First-principles data

| crystal | symmetry | system | theory | remark | result | experiment |
|---|---|---|---|---|---|---|
| Tl2Ba3O4 | R-3m | - | r²SCAN | - | bulk modulus B_0 36 GPa | - |
| Ta4ReN3 | Amm2 | (101) surface | r²SCAN | - | surface formation energy 2.84 J m⁻² | - |
| Dy2Mn2O7 | Fd-3m | - | r²SCAN | - | ρ 7.50 g/cm3; decomposition energy ΔE_d (compound minus competing phases) -54 meV atom⁻¹ | - |
| Cu4Mg8Al3SiSe16 | P-42m | - | r²SCANh | - | average volume per atom 24.0 Å^3/atom | - |
| Rb12Zn17GeS24 | P1 | NM calculation | r²SCAN | - | ρ 3.77 g/cm3; cohesive energy 3.12 eV/atom | - |
| Sr2SnGeO6 | I4/m | - | HSE | - | calculated E_g^dir 2.98 eV; calculated energy gap including spin-orbit interaction 2.98 eV | - |
| Sc2Sn5O13 | P-1 | - | HSE | - | calculated band gap E_g 3.67 eV | - |
| NaCu5S3 | Cmcm | - | r²SCAN | - | decomposition energy ΔE_d (compound minus competing phases) 30 meV atom⁻¹ | - |
| Y17Zr2N21 | C2/m | - | r²SCAN | - | ρ 5.86 g/cm3; decomposition energy ΔE_d (compound minus competing phases) 80 meV atom⁻¹; cohesive energy 6.35 eV/atom; total DOS at the Fermi energy 0.04 per eV per atom | - |
| Na23AuSi12O36 | P1 | - | HSE | - | ΔE_f -2.38 eV/atom | - |
| LiNbSiO5 | P2_1/c | - | r²SCAN | - | ρ 3.58 g/cm3; decomposition energy ΔE_d (compound minus competing phases) -1 meV atom⁻¹; cohesive energy 6.24 eV/atom | - |
| IrVO4 | Cmmm | - | r²SCAN | the magnetic order is undecided | maximum local magnetic moment 0.80 μB; saturation magnetisation μ_0M_s 0.13 T; absolute DOS spin polarization at E_F 32 %; energy of the lowest non-ferromagnetic order relative to the ferromagnetic state 1 meV per magnetic atom | - |
| La2O2Te | Amm2 | - | r²SCAN | - | average volume per atom 24.1 Å^3/atom | La2O2Te (I4/mmm): volume 22.26 Å³/atom (diffraction) |
| ThPt12 | I4/mmm | (110) surface | r²SCAN | - | E_vac − E_F 5.77 eV | - |
| Ba2Si2Se | C2/c | - | HSE | - | calculated E_g^dir 1.55 eV; calculated energy gap including spin-orbit interaction 1.50 eV | - |
| W2Re3O2N8H5 | Cm | - | r²SCAN+rVV10 | - | average volume per atom 9.1 Å^3/atom | - |
| Ba3HfSnSe4S3 | P63 | (11-20) surface | r²SCAN+rVV10 | - | ionization energy 3.76 eV | - |
| GaCrSe3 | P31c | - | r²SCAN+rVV10 | - | sliding barrier ΔE_slide 0.49 meV/Å² | - |
| Ge2ClF3 | P2_13 | - | HSE | - | calculated E_g^dir 5.03 eV; calculated energy gap including spin-orbit interaction 4.92 eV | - |
| K2CoTe3O12 | R-3m | - | r²SCAN+U | - | bulk modulus B_0 122 GPa | - |
| NiPtGe2 | Pmn2_1 | (001) surface | RPBE | - | ΔE_H (RPBE) -0.04 eV; RPBE E_ad(CH3) 0.37 eV; RPBE adsorption energy of H relative to that of CH3 -0.41 eV | - |
| Ni8IrAl8Si2 | R-3m | - | GGA-PBEsol | - | ρ 6.69 g/cm3; decomposition energy ΔE_d (compound minus competing phases) 28 meV atom⁻¹; total DOS at the Fermi energy 0.28 per eV per atom | - |
| HgAl2SiAs4 | I-4 | - | r²SCAN+rVV10 | - | average volume per atom 23.2 Å^3/atom | - |
| Rb3Bi2(PO4)3 | C2/c | - | r²SCAN | - | ΔE_f -2.18 eV/atom | - |